{"compound": "CrVO4-type gallium orthophosphate", "space_group": "Cmcm", "system": "cell parameters taken from AlPO4", "method": "GW (G0W0@r2SCAN)", "calculated E_g (direct) [eV]": 7.066, "experiment": "unstrained GaPO4 (P3121): band gap 7.1 eV"}
{"compound": "Ba2AgAuTe2F2", "space_group": "P-4m2", "method": "DD-RSH-CAM", "calculated E_g (direct) [eV]": 2.102}
{"compound": "BiIrCa2O6", "space_group": "R-3", "method": "HSE06 hybrid DFT", "remark": "doubtful: the run may have ended in a false, metastable or unconverged electronic or spin state", "calculated E_g (direct) [eV]": 0.866, "isotropic shear modulus μ (Hill approximation) [GPa]": 56.52, "Young's modulus E in the Hill approximation [GPa]": 148.5}
{"compound": "rubidium germanium trichloride", "space_group": "Amm2", "method": "WC", "calculated E_g (direct) [eV]": 1.292, "experiment": "RbGeCl3 (P21/m): optical gap 3.9 eV (powder, UV-visible absorption edge)"}
{"compound": "ZrHfLi4Na4O8", "space_group": "P-1", "method": "HSE06 hybrid DFT", "calculated E_g (direct) [eV]": 5.006}
{"compound": "triclinic CaGe2O5", "method": "DFT-LDA", "calculated E_g (direct) [eV]": 2.629}
{"compound": "CsO2Cl", "space_group": "Cmcm", "system": "(100)-plane biaxial strain: +3%", "method": "r2SCAN0", "calculated E_g (direct) [eV]": 5.410}
{"compound": "trirutile magnesium ditantalate", "method": "HSE06 hybrid DFT", "calculated E_g (direct) [eV]": 4.495, "hole eff. mass (directional harmonic avg.) [m_0]": 1.903, "experiment": "band gap 4.28 eV (absorption edge in optical transmission)"}
{"compound": "ZnHfO3", "space_group": "R-3", "method": "DFT-LDA", "calculated E_g (direct) [eV]": 4.216}
{"compound": "ordered ZrS0.2Se1.8", "space_group": "P3m1", "system": "-3% (0001) biaxial strain, out-of-plane dimension fixed", "method": "HSEsol", "calculated E_g (direct) [eV]": 1.505}
{"compound": "wurtzite indium(III) arsenide", "space_group": "P63mc", "system": "uniaxial [0001] strain of +3%, laterally clamped", "method": "PBE0", "calculated E_g (direct) [eV]": 0.854, "experiment": "InAs (wurtzite, P63mc): band gap 0.44 eV (nanostructure, 300 K, polarized photocurrent spectroscopy)"}
{"compound": "Al2Sr2Te5", "space_group": "P-3m1", "method": "HSE12s", "calculated E_g (direct) [eV]": 0.868}
{"compound": "HgZnCdMgTe4", "space_group": "Pmm2", "system": "uniaxial [010] strain of +2%, laterally clamped", "method": "HSE06 hybrid DFT", "calculated E_g (direct) [eV]": 1.394}
{"compound": "SnCd3Se4", "space_group": "I-42m", "method": "PBE0-1/3", "calculated E_g (direct) [eV]": 3.223}
{"compound": "C10H8BCl2N2", "space_group": "P-1", "method": "HSE06+D3(BJ)", "calculated E_g (direct) [eV]": 0.422}
{"compound": "carbon diselenide", "space_group": "P42/mnm", "system": "pressure: 1 GPa", "method": "HISS", "calculated E_g (direct) [eV]": 3.021}
{"compound": "ScGaV2O8", "space_group": "P-1", "method": "HSE06 hybrid DFT", "calculated E_g (direct) [eV]": 3.579}
{"compound": "Mg2Cd2Zn3S7", "space_group": "Cm", "method": "GW (G0W0@r2SCAN)", "calculated E_g (direct) [eV]": 3.433}
{"compound": "PdZrCa2O6", "space_group": "Fm-3m", "method": "CAM-B3LYP", "calculated E_g (direct) [eV]": 6.551}
{"compound": "cyclododecasulfur (sulphur)", "system": "(010)-plane biaxial strain: +1.6%", "method": "GW (G0W0@r2SCAN)", "calculated E_g (direct) [eV]": 3.902}
{"compound": "Pt2HfSe3Te3", "space_group": "Cm", "method": "HSE06 hybrid DFT", "calculated E_g (direct) [eV]": 0.839}
{"compound": "Sc3InO6", "space_group": "Cm", "system": "cell parameters taken from InGa3O6", "method": "TPSS", "calculated E_g (direct) [eV]": 3.882}
{"compound": "H-type lanthanum pyrosilicate", "system": "uniaxial [010] strain of +1.6%", "method": "DD-RSH-CAM", "calculated E_g (direct) [eV]": 8.553}
{"compound": "Bi2Sr3O4Te2", "space_group": "R-3m", "method": "rVV10", "calculated E_g (direct) [eV]": 1.173}